* Ag4Ir5 (I4/mmm): OFR2 computed band gap 0.00 eV
* intermetallic Mo₄WAl (C2/m, #12), (001)-plane biaxial strain: -2%: DFT (r2SCAN) computed band gap 0.00 eV
* BeZnSeTe (P222₁, #17): HISS (remark: doubtful: it includes the strain energy of another functional's geometry) energy relative to the Pmm2 order -1.131 meV/atom
* arsenic(III) telluride (As₂Te₃) (C2/m, #12): rev-vdW-DF2 (remark: doubtful: it relaxed to a cell whose proportions differ from the given one's by over 8%) bulk modulus 35 GPa [experiment: As2Te3 (R-3m): bulk modulus 37 GPa (295 K, synchrotron powder XRD in a diamond anvil cell)]
* intermetallic PtNi₇ (P-6m2, #187): OFR2 density of states within about 0.2 eV of the Fermi level 1.813 states/eV per atom, spin polarisation near the Fermi level -79.89 %, largest spin moment on one atom 0.717 μB
* NbMo₂SiC₄ (P3m1, #156), P3m1 configuration, 30% heteroatomic pairs: DFT (r2SCAN) formation energy 0.19 eV/atom
* lead mercury zinc telluride PbHg₂ZnTe₄ (P-4m2, #115): r2SCAN+rVV10+SOC (remark: doubtful: the gap is so narrow that the bands may be inverted) electron effective mass 0.16 m_e
* zirconium titanate (ZrTiO₄) (Pmmm, #47), under uniaxial strain of +2.4% in the [010] direction: DFT-LDA (remark: doubtful) electron effective mass 0.96 m_e
* lead zinc sulfide Pb₂Zn₃S₅ (R3m, #160): optB88-vdW volume 25.7 Å³/atom
* niobium subcarbide (Nb₂C) (P-3m1, #164), under biaxial strain of +2% in the (11-20) plane, other dimensions fixed: HSEsol density of states within about 0.2 eV of the Fermi level 0.216 states/eV per atom, mean Fermi velocity 3.469 10⁵ m/s, energy relative to the unstrained cell 19.30 meV/atom, mean in-plane stress, positive in tension 10.90 GPa
* C₁₂Cl₈N₄S₂ (C2/m, #12), under 3 GPa pressure: vdW-DF-C09 volume 14.1 Å³/atom
* intermetallic Ba₂AgAuIn (Imm2, #44): DFT (r2SCAN) volume 31.1 Å³/atom
* ZnIn2Se4 (P-42m): PET-OMat-S (machine-learned potential) bulk modulus 34 GPa
* intermetallic AgCu (P4/mmm, #123): AM05 density of states within about 0.2 eV of the Fermi level 0.288 states/eV per atom
* intermetallic Pd₃In₂ (P-3m1, #164): TPSS density of states within about 0.2 eV of the Fermi level 0.479 states/eV per atom
* mercury lead manganese telluride HgPbMn₂Te₄ (C2/m, #12), in the unit cell of HgPbZn₂Te₄: DFT (PBEsol) density of states within about 0.2 eV of the Fermi level 0.393 states/eV per atom, spin polarisation near the Fermi level 49.21 %, largest spin moment on one atom 3.763 μB